Q: What does DFT-PBEsol give for Au$_{2}$Co$_{2}$TeO$_{6}$ (C2/m, #12)?
A: The density of states within about 0.4 eV of the Fermi level is 0.600 states/eV per atom, the spin polarisation near the Fermi level is -56.41 % and the largest spin moment on one atom is 2.503 μB.

Task: estimate the DFT-PBEsol result for cesium gallium telluride (CsGaTe$_{2}$) (Ama2, #40).
Answer: mean electron mass 0.66 electron masses

Q: What does vdW-DF-cx give for NaHCl$_{2}$ (Pnnm, #58) (uniaxial strain ε = +1.5% along [010])?
A: The theoretical smallest direct gap is 6.016 eV.

Q: What does r2SCAN+rVV10 give for 1T-NbTe$_{2}$?
A: The lattice constant a is 3.697 Å, the lattice constant c is 6.896 Å, the density is 7.081 g/cm³ and the mean distance to the nearest neighbour is 2.802 Å.
When NbTe2 (C2/m) is measured, the density is 7.6 g/cm³. When NbTe2 (P-3m1) is measured, a = 3.66 Å (nanostructure).